Simulation summary

vdW-DF-C09 run on MnSbTe₃ (#12) finished: total magnetic moment per atom = 0.00 Bohr magnetons per atom
PBE run on ordered VCl₁.₅Br₁.₅, sheet, on the lattice of Ti2Cl3Br3 finished: total magnetic moment per atom = 0.50 Bohr magnetons per atom
PBE run on Sr₂HfRuO₆ (#12), +0.5% biaxial strain in the (100) plane finished: total magnetic moment per atom = 0.20 Bohr magnetons per atom
r2SCAN run on PtFe (Pm-3m) (remark: not the ground state) finished: total magnetic moment per atom = 1.81 Bohr magnetons per atom [measured: PtFe (P4/mmm): net moment = 1.7 μB/atom]
PBE run on RuV3O8 (Cmmm), -1.5% uniaxial strain along [001], other dimensions held (remark: doubtful) finished: total magnetic moment per atom = 0.06 Bohr magnetons per atom
HSE06 run on Rb₂ZnCoCl₆ (#164) finished: total magnetic moment per atom = 0.30 Bohr magnetons per atom
LDA run on TaReS4 (P-6m2) finished: total magnetic moment per atom = 0.00 Bohr magnetons per atom
LDA run on Lu2MnGeTe5 (P3m1) finished: total magnetic moment per atom = 0.55 Bohr magnetons per atom